When Ti2NiAl3 [P3m1] is calculated with PET-OMat-S (machine-learned potential), the average volume per atom is 15.5 Å^3/atom.

We ran HSE06+D3(BJ) on Bi3SbSe4Te2 [Cm] and found that its average volume per atom is 28.4 Å^3/atom.

We ran HSE06 on Ta4P4Te3Se [C2] and found that its formation enthalpy is -0.58 eV/atom.

When Mo2CSi [Pmn21] is calculated with MACE-MPA-0 (machine-learned potential), the lowest zone-center optical phonon frequency (negative if imaginary) is 85.25 1/cm.

We ran PET-OMat-S (machine-learned potential) on NbPt3 [Pm-3m] and found that its formation enthalpy is -0.53 eV/atom.

We ran LDA (VWN) on ZrTa2Mo [P4/mmm] and found that its calculated E_gap is 0.00 eV.

When ordered NaMgP0.5Sb0.5 [P4mm] is calculated with BLYP (remark: without LO-TO splitting), the highest optical phonon frequency at Γ is 301 1/cm.

When BaY2O3 [C2/m] is calculated with SevenNet-0 (machine-learned potential), the formation enthalpy is -2.76 eV/atom.

When ScIn2N3 [P-3m1] ((0001) plane strained biaxially by -1%) is calculated with PBEsol, the lowest zone-center optical phonon frequency (negative if imaginary) is 109.0 1/cm, the mean κ_lat (T = 300 K) is 12.29 W/(m·K), the 300 K lattice thermal conductivity (LTC) transverse to the c axis is 12.85 W/(m·K), the c-axis lattice thermal conductivity at room temperature is 11.18 W/(m·K) and the mean phonon thermal conductivity κph at room temperature, excluding phonon-isotope scattering is 12.30 W/(m·K).

We ran LDA on ordered GaAs0.5Sb0.5 [Cm] (uniaxial strain ε = -1.5% along [100]) and found that its average volume per atom is 24.7 Å^3/atom.

We ran optPBE-vdW on Ta2Co3Ru3 [Fmmm] and found that its formation enthalpy is -0.20 eV/atom.

When TiAg3 [P63/mmc] (-1% biaxial strain in the (0001) plane) is calculated with PBEsol, the electronic density of states near the Fermi level (within about 0.2 eV) is 1.073 states/eV per atom, the spin polarisation of the electronic states near the Fermi level is 23.29 %, the highest spin magnetic moment among all atomic sites is 0.642 μB, the E_strained − E_unstrained is 2.319 meV/atom and the mean in-plane stress σ∥ (positive = tensile) is -2.300 GPa.

When ordered CrIn0.5Ga0.5O4 [Imm2] is calculated with PBEsol, the electronic density of states near the Fermi level (within about 0.4 eV) is 0.363 states/eV per atom, the spin polarisation of the electronic states near the Fermi level is 91.85 % and the highest spin magnetic moment among all atomic sites is 1.152 μB.

We ran rVV10 on Hf3NbS8 [P-3m1] (remark: without LO-TO splitting) and found that its highest optical phonon frequency at Γ is 329 1/cm.

When TiNbSb [I4mm] is calculated with AM05, the electronic density of states near the Fermi level (within about 0.2 eV) is 0.640 states/eV per atom, the Fermi-surface average of vF is 3.618 10⁵ m/s, the intraband plasma frequency ωp (isotropic average) is 3.808 eV, the basal-plane Drude plasma energy ħω_p is 3.554 eV, the c-axis unscreened plasma energy is 4.272 eV and the ρ × λ (directional average) is 15.10 10⁻¹⁶ Ω m².

When TlTeS [P1] ((001)-plane biaxial strain: +2.25%, cell clamped out of plane) is calculated with HSE06, the calculated E_gap is 1.78 eV.

When Ge [P21/m] is calculated with GFN1-xTB (tight binding), the average volume per atom is 25.0 Å^3/atom. In experiments on Ge (Fd-3m), the volume is 22.64 Å³/atom (298 K, diffraction).

When SrAlSi2 [P-3m1] is calculated with SevenNet-l3i5 (machine-learned potential), the compression modulus is 60 GPa.

We ran PET-OMat-S (machine-learned potential) on ZrHfNbN3 [P3m1] ((0001) plane strained biaxially by -2.25%) (remark: without LO-TO splitting) and found that its highest optical phonon frequency at Γ is 531 1/cm.

We ran HSE06 on HfSnO4 [I41/a] and found that its average volume per atom is 11.2 Å^3/atom.

We ran HISS on Pb2CaSbBr2Cl [P4/mmm] and found that its average volume per atom is 34.0 Å^3/atom.

When ordered Sr0.5Ca0.5AgGa [P-3m1] is calculated with optPBE-vdW, the formation enthalpy is -0.42 eV/atom.

When GaAl6Sb7 [R3m] is calculated with PBEsol, the orientationally averaged effective hole mass (harmonic average) is 0.145 m_e, the G_VRH is 29.37 GPa, the modulus of elasticity (Hill average) is 74.48 GPa, the second-order elastic constant C11 is 97.91 GPa and the second-order elastic constant C12 is 34.21 GPa.

When C54 NbSi2 [Fddd] is calculated with r2SCAN (remark: without LO-TO splitting), the highest optical phonon frequency at Γ is 416 1/cm.

When Cs2NaIrCl6 [P-3m1] is calculated with HISS, the calculated E_gap is 4.50 eV.

When Ni4In7Sn [P-43m] is calculated with PBEsol, the compression modulus is 93 GPa.

When Ca2AuAs [Fm-3m] is calculated with vdW-DF, the lowest zone-center optical phonon frequency (negative if imaginary) is 82.13 1/cm.

When ZnCd3Te4 [R3m] is calculated with PBEsol, the compression modulus is 43 GPa.

We ran r2SCAN on Al5Sn [Cmmm] (on the lattice of Al5Ge) and found that its ρ(300 K) is 3.4 μΩ·cm.

When Sr2LiSi [Amm2] is calculated with r2SCAN, the formation enthalpy is -0.24 eV/atom.

We ran PBEsol on TaNb2IrNi2 [I4/mmm] and found that its average volume per atom is 14.5 Å^3/atom.

We ran HSE06 on In4SiGeS2Te4 [Amm2] (remark: doubtful: it includes the strain energy of another functional's geometry) and found that its formation enthalpy is -0.17 eV/atom.